KSnAs (P63mc): theory against experiment

Band gap: lab: 0.65 eV (optical gap, from a Tauc plot for an indirect gap, at an unstated temperature, by diffuse reflectance) | calculated: MS2 0.78 eV; DFT (PBE) 0.34 eV; DD-RSH-CAM with spin-orbit coupling 1.03 eV; GW (G0W0@PBEsol) 0.50 eV; SCAN 0.56 eV; r2SCAN meta-GGA 0.68 eV; DFT-LDA 0.39 eV; DFT (PBEsol) 0.39 eV; QSGW with the vertex 1.15 eV; LDA+SOC 0.23 eV; HSE06 hybrid DFT 0.91 eV; rSCAN 0.63 eV; GW (G0W0@PBE) 0.55 eV; HSE06 with spin-orbit coupling 0.78 eV